DFT results

SrRhIrGe2 in I-4m2
functional: N12
cell volume per atom: 18.4 Å³ per atom

TiHfZrTaSe₈ in Cm, at p = 4 GPa
functional: rev-vdW-DF2
cell volume per atom: 21.4 Å³ per atom

Ga₂AlN₂Sb in P6₃mc, at p = 1 GPa
functional: r²SCAN+D3(BJ)
cell volume per atom: 15.9 Å³ per atom

LiLaPd in P-62m
functional: PET-OMat-S (machine-learned potential)
cell volume per atom: 22.7 Å³ per atom

Nb₂W₄C₃N₃ in P3m1
functional: r²SCAN+D3(BJ)-ATM+SOC
cell volume per atom: 10.5 Å³ per atom

BaCa₃Ni₆Cu₂ in R3m
functional: GGA-PBEsol
cell volume per atom: 15.7 Å³ per atom

C₄H₄Cl₂ in P-1
functional: HSE06+D3
cell volume per atom: 13.9 Å³ per atom

Ge₃Si₄C₃ in R3m, [11-20] axis strained uniaxially by +1.5%
functional: PET-OMAD-S (machine-learned potential)
cell volume per atom: 14.9 Å³ per atom

CoAu₂CuBi₂ in C2/m
functional: GGA-PBEsol
cell volume per atom: 19.2 Å³ per atom

In₄GeS₃ in I4/mmm, at p = 0.5 GPa
functional: r²SCAN
cell volume per atom: 22.0 Å³ per atom

hafnium disilicide in P6₂22
functional: r²SCAN
cell volume per atom: 16.0 Å³ per atom
lab value: HfSi2 (Cmcm): volume 16.23 Å³/atom (diffraction)

M'-type lutetium tantalate, (100) biaxial strain, ε = +2%
functional: PET-MAD-S 1.6 (machine-learned potential)
cell volume per atom: 12.1 Å³ per atom
lab value: unstrained LuTaO4 (P2/c): volume 11.92 Å³/atom (diffraction)

phenacite-type germanium nitride, (11-20) biaxial strain, ε = +1%
functional: HSE
cell volume per atom: 12.4 Å³ per atom

Ce₃Co₂Zn₂ in C2/m
functional: PET-OMat-S (machine-learned potential)
cell volume per atom: 20.8 Å³ per atom

niobium
functional: LDA
cell volume per atom: 17.2 Å³ per atom
lab value: volume 18.07 Å³/atom (diffraction)

Cs₄Mg₂Cd₂Sb₃As in Fmm2, at p = 0.5 GPa
functional: PET-OMat-S (machine-learned potential)
cell volume per atom: 35.5 Å³ per atom

Hg2Zn3Se4Te in Imm2
functional: r²SCAN
cell volume per atom: 26.5 Å³ per atom

Fe₁₃Co₂ in C2/m
functional: r²SCAN
cell volume per atom: 11.6 Å³ per atom

Sc₄RuNi in I422, at p = 4 GPa
functional: r²SCAN
cell volume per atom: 18.6 Å³ per atom

CsAuMnTe2 in Cmme, spins parallel
functional: GGA-PBEsol
cell volume per atom: 33.1 Å³ per atom

bismuth arsenate in I4₁/amd
functional: r²SCAN
cell volume per atom: 14.3 Å³ per atom
lab value: BiAsO4 (P21/c): volume 13.35 Å³/atom (diffraction)

Al2SeS in P2/m
functional: PET-MAD-S 1.6 (machine-learned potential)
cell volume per atom: 24.6 Å³ per atom

C₃Si₂ in Imma
functional: SevenNet-0 (machine-learned potential)
remark: doubtful: it relaxed to a cell whose proportions differ from the given one's by over 8%
cell volume per atom: 9.2 Å³ per atom

In₃B₂SbAs₄ in Imm2, [100] axis strained uniaxially by -1.2%
functional: r²SCAN
cell volume per atom: 23.0 Å³ per atom